First-principles data

| Crystal | Symmetry | Theory | Remark | Result | observed |
|---|---|---|---|---|---|
| Ti | Fm-3m | PBE | - | elastic constant C44 54.19 GPa; Poisson's ratio (Hill average) 0.361; longitudinal speed of sound in a polycrystal 5.790 km/s; transverse speed of sound in a polycrystal 2.702 km/s; elastic Debye temperature 348.9 K | Ti (P63/mmc): Poisson's ratio = 0.32 (polycrystal, 295 K), longitudinal speed of sound = 6100 m/s (298 K), transverse speed of sound = 3.12 km/s (commercially pure), Debye temperature = 425 K (calorimetric, from low-temperature specific heat, critically selected value) |
| K2PtC2 | P-3m1, no. 164 | LDA | without LO-TO splitting | top optical phonon 1817 cm-1 | highest zone-centre phonon = 1840 cm⁻¹ (powder, Raman) |